First-principles data

[r²SCAN+rVV10] cubic CuPdNiSn in F-43m, using the CuPdNiGa cell parameters: density of states within about 0.2 eV of the Fermi level = 0.410 states/eV per atom, mean Fermi velocity = 8.258 10⁵ m/s, largest spin moment on one atom = 0.000 μB
[PET-OMat-S+D3(BJ) (machine-learned potential)] InSb, at a pressure of 8 GPa (remark: without LO-TO splitting): highest zone-center phonon = 204 cm-1 [expt.: InSb (zinc blende, F-43m) at ambient pressure: highest zone-centre phonon = 180 cm⁻¹ (Raman spectroscopy)]
[optB88-vdW] trigonal VSnS4 in P-3m1, uniaxial strain ∥ [1-100]: +1%: density of states within about 0.2 eV of the Fermi level = 0.343 states/eV per atom, spin polarisation near the Fermi level = 88.87 %, largest spin moment on one atom = 1.217 μB
[PBE] tetragonal LaYAl2O6 in I-42m, uniaxial strain ∥ [100]: -1.2%: electron effective mass = 0.63 m_e
[LDA] Rb2Cr2O7 in C2/c, -3% uniaxial strain along [010]: volume = 15.7 Å³/atom [expt.: unstrained Rb2Cr2O7 (C2/c): volume = 17.69 Å³/atom (diffraction)]
[SCAN] orthorhombic NbNBr in Pmn21: density of states within about 0.2 eV of the Fermi level = 0.422 states/eV per atom
[PET-OMAD-S (machine-learned potential)] orthorhombic AuSn8Sb in C222, (001) plane strained biaxially by -1.6%: volume = 26.3 Å³/atom
[PBEsol] monoclinic NiWO4 in P2/c, uniaxial strain ∥ [100]: +1% (remark: not the ground state): largest spin moment on one atom = 1.501 μB, energy relative to the unstrained cell = 0.490 meV/atom, uniaxial stress, positive in tension = 1.532 GPa [expt.: unstrained NiWO4 (P2/c): ordered moment = 2.25 μB (single crystal, for Ni, single-crystal neutron diffraction)]
[GW (G0W0 from PBE)] 2H-CuAlO2 in P63/mmc, +2.4% biaxial strain in the (0001) plane: calculated band gap = 3.12 eV
[HSE06@PBE] hexagonal B6N5P in P-62m, at a pressure of 4.5 GPa: calculated band gap = 1.30 eV
[PBE] monoclinic Ge3Sc2Se3Te3 in C2/m, uniaxial strain ∥ [001]: -0.8%: energy relative to the unstrained cell = 0.346 meV/atom, uniaxial stress, positive in tension = -0.528 GPa
[LDA] cubic TaAl in Pm-3m: formation energy = 0.09 eV/atom [expt.: TaAl (phase not stated): formation enthalpy = -19.2 kcal/mol (298 K)]
[r2SCAN] hexagonal YAlN2 in P-6m2: elastic constant C13 = 88.59 GPa, elastic constant C33 = 292.9 GPa, elastic constant C44 = 125.9 GPa, Poisson's ratio (Hill average) = 0.350
[LDA] orthorhombic Sb2S3 in Pnma: calculated band gap = 1.11 eV [expt.: band gap = 1.7 eV (0 K)]
[CHGNet 0.3.0 (machine-learned potential)] rhombohedral ScGaAl2O6 in R3, (0001) plane strained biaxially by +4.5% (remark: without LO-TO splitting): highest zone-center phonon = 643 cm-1
[LDA] tetragonal KScAg4O4 in I-4m2, at a pressure of 10 GPa: electron effective mass = 0.31 m_e
[MACE-MPA-0 (machine-learned potential)] rhombohedral Al5NP2As2 in R3m (remark: without LO-TO splitting): highest zone-center phonon = 671 cm-1
[PBE] tetragonal Mg4Sb2O in I4/mmm: formation energy = -0.99 eV/atom
[rev-vdW-DF2] L21 Ni2MnGa: calculated band gap = 0.00 eV [expt.: Ni2MnGa (phase not stated): band gap = 0 eV (metallic, no gap)]
[LDA] spinel CdIn2O4 in Fd-3m: volume = 13.7 Å³/atom [expt.: volume = 13.75 Å³/atom (diffraction)]
[MACE-MPA-0 (machine-learned potential)] GaAlO3 in Cc: formation energy = -2.53 eV/atom
[LDA] monoclinic BiVS4 in P2/m (remark: doubtful: it includes the strain energy of another functional's geometry): formation energy = -0.56 eV/atom
[PBE+D3] rhombohedral CdSnO3 in R32: elastic constant C33 = 189.8 GPa, elastic constant C44 = 48.95 GPa, Poisson's ratio (Hill average) = 0.341, longitudinal speed of sound in a polycrystal = 5.469 km/s, transverse speed of sound in a polycrystal = 2.684 km/s, elastic Debye temperature = 377.1 K [expt.: CdSnO3 (perovskite structure, Pnma): longitudinal speed of sound = 6.33 km/s (polycrystal), transverse speed of sound = 3.38 km/s (polycrystal)]
[PW91] YI3, sheet, using the SbI3 cell parameters: ionization potential = 6.40 eV
[HSE06] tetragonal Pb3HfTi2O9 in P4mm: calculated smallest direct gap = 3.284 eV
[HSE03] GeSnO4 in Cmmm: calculated band gap = 2.15 eV
[PBE] tetragonal KLiHI in P4mm, (100) plane strained biaxially by +3%: lattice constant c = 7.181 Å, density = 2.417 g/cm³, mean distance to the nearest neighbour = 2.432 Å, shortest distance from K to its first shell of neighbours = 2.963 Å, longest distance from K to its first shell of neighbours = 2.963 Å, strain normal to the (100) plane = -0.376 %
[r2SCAN] calcite-type InBO3 in R-3c: formation energy = -2.29 eV/atom
[PBE] rhombohedral PtCoOSe in R3m (remark: doubtful): density of states within about 0.2 eV of the Fermi level = 0.436 states/eV per atom
[PBE] PbSnZr2O6 in P4/mmm: volume = 14.6 Å³/atom
[PBE] δ-WN in P-6m2, -0.8% uniaxial strain along [1-100]: density of states within about 0.2 eV of the Fermi level = 0.522 states/eV per atom, mean Fermi velocity = 6.961 10⁵ m/s, energy relative to the unstrained cell = 1.035 meV/atom, uniaxial stress, positive in tension = -4.081 GPa
[PBEsol] rhombohedral NaLaS2 in R-3m: volume = 24.8 Å³/atom